First-principles data

r2SCAN run on perovskite ZnGeO3 (Pnma), boron-on-germanium substitution (BGe), 1 in every 8 substituted finished: total magnetic moment per cell = 1 Bohr magnetons, highest spin magnetic moment among all atomic sites = 0.410 Bohr magnetons
r2SCAN run on La2Pd4As3Te (P-4m2), neutral arsenic vacancy (VAs) (5-fold site), supercell of 30 atoms finished: density of electronic states g(E) within roughly 0.4 eV on either side of the Fermi level = 0.473 states/eV per atom
GLLB-SC run on NbSe2Cl2 (P-1) finished: conduction-band effective mass = 1.36 m₀
PBEsol run on CdGePAs (I212121) finished: formation energy from the elements = -0.07 eV per atom
MS0 run on Ba2CuWO6 (I4/mmm) (remark: doubtful: the run may have ended in a false, metastable or unconverged electronic or spin state) finished: highest spin magnetic moment among all atomic sites = 0.056 Bohr magnetons
rVV10 run on β-V2O5 (P21/m), aluminum-on-vanadium substitution (Al_V) (4-fold site), 1 in every 8 substituted finished: total magnetic moment per cell = 2 Bohr magnetons, highest spin magnetic moment among all atomic sites = 0.529 Bohr magnetons
r2SCAN+D3(BJ) run on HfZrS2Se2 (P21/m), sheet, 1 layer finished: ionization potential = 6.23 eV
PBEsol run on MgZn2O3 (P-3m1), (10-10) surface plane, thickness t = 5.2 Å finished: surface energy = 2.24 J m-2
PBEsol run on PtSeTe (C2/m) finished: closest atom–atom distance = 2.527 Å
WC run on Fe3Al2Si3 (P-1), Sb substituting for Si (6-fold site), 1 in 12 (remark: doubtful: it includes the strain energy of another functional's geometry) finished: substitution energy = 1.98 eV
r2SCAN run on Li2CaThTe4 (P2/m), neutral Li vacancy (site 2 of 2), 32-atom cell finished: mean outward relaxation of the nearest neighbours around the defect = 0.031 Å, maximum host-atom displacement = 0.057 Å
PET-OMat-S (machine-learned potential) run on LaPd4Zn (Cmmm), neutral palladium vacancy (VPd) (8-fold site), 36-atom host supercell, chemical potentials taken from the elemental phases finished: ΔE_f = 1.55 eV
PBEsol run on Pt2AgGa2 (P4/mbm), (101) surface plane, thickness t = 10.5 Å finished: work function Φ = 4.63 eV
r2SCAN+D3(BJ) run on hexagonal GaTe (P63/mmc) finished: calculated widest DOS gap near the Fermi level E_F = 0.557 eV, calculated energy of the lowest unoccupied state relative to the highest occupied state = 0.557 eV; vs lab value: GaTe (P63/mmc): smallest direct gap 1.45 eV (film, optical transmission)
HLE16 run on TiCu3O4 (P2/m) finished: highest spin magnetic moment among all atomic sites = 0.436 Bohr magnetons
HSEsol+SOC run on VNiGa (P63/mmc) finished: density of electronic states g(E) within roughly 0.2 eV on either side of the Fermi level = 0.645 states/eV per atom
SOGGA run on Al3As2Sb (P1), neutral Al vacancy (site 5 of 6), 24-atom cell, from the pure elements (remark: doubtful) finished: ΔE_f = 3.45 eV
HSE06+D3 run on C2N2H5Cl (Cmc21), sheet, 1 layer finished: cleavage energy = 0.19 J m-2
r2SCAN run on BaSr2Au6 (P6/mmm), (10-10) surface plane, thickness t = 7.1 Å (remark: doubtful) finished: density of electronic states g(E) within roughly 0.2 eV on either side of the Fermi level = 0.261 states/eV per atom
r2SCAN run on SrCaZnAs2 (Cmc21) finished: calculated VBM–CBM gap = 1.10 eV
r2SCAN+D3(BJ) run on Cs2Ga2As2O (C2/m) (remark: doubtful: it includes the strain energy of another functional's geometry) finished: formation energy from the elements = -1.00 eV per atom
r2SCAN run on EuMg2Sb2 (P-3m1), neutral interstitial krypton (Kr_i), 30-atom host supercell, chemical potentials taken from the elemental phases finished: ΔE_f = 3.35 eV
r2SCAN run on Ga7AlAs8 (Fmm2) finished: unit cell dimension a = 8.018 Å, unit-cell edge length b = 16.03 Å, lattice constant c = 11.33 Å
PET-MAD-S 1.6+D3(BJ) (machine-learned potential) run on InAl3As3Sb (Cm), (010) surface plane, thickness t = 4.2 Å finished: surface energy = 0.68 J m-2
AM05 run on rocksalt HfN finished: density of electronic states g(E) within roughly 0.4 eV on either side of the Fermi level = 0.295 states/eV per atom
SCAN run on InGaAl2P4 (P2221), neutral indium vacancy (VIn), 32-atom host supercell, chemical potentials taken from the elemental phases (remark: doubtful: it includes the strain energy of another functional's geometry) finished: ΔE_f = 4.52 eV
r2SCAN run on BaHfAs2O8 (P-3), germanium-on-arsenic substitution (GeAs), 1 in every 6 substituted finished: unit cell dimension a = 5.329 Å, lattice constant c = 7.563 Å, average nearest-neighbor distance at the 4-coordinate dopant site = 1.748 Å, relative change in volume per atom = 0.329 %
HSE06 run on CoPtNi3Al3 (Amm2) finished: density of electronic states g(E) within roughly 0.4 eV on either side of the Fermi level = 0.359 states/eV per atom
r2SCAN run on scheelite-type SrMoO4 (I41/a), Co substituting for Mo, 1 in 8 (remark: doubtful) finished: calculated widest DOS gap near the Fermi level E_F = 1.169 eV, calculated energy of the lowest unoccupied state relative to the highest occupied state = 0.000 eV
PBEsol run on Ca2Cu3O5 (Cmmm) finished: density of electronic states g(E) within roughly 0.4 eV on either side of the Fermi level = 0.268 states/eV per atom
PET-OMat-S (machine-learned potential) run on ZnCdHg3STe4 (Cm) finished: formation energy from the elements = -0.27 eV per atom
r2SCAN+rVV10 run on CoAu2AgIn (P3m1), (11-20) surface plane, thickness t = 8.7 Å finished: density of electronic states g(E) within roughly 0.2 eV on either side of the Fermi level = 0.378 states/eV per atom, degree of spin polarisation around E_F = -8.10 %, highest spin magnetic moment among all atomic sites = 1.997 Bohr magnetons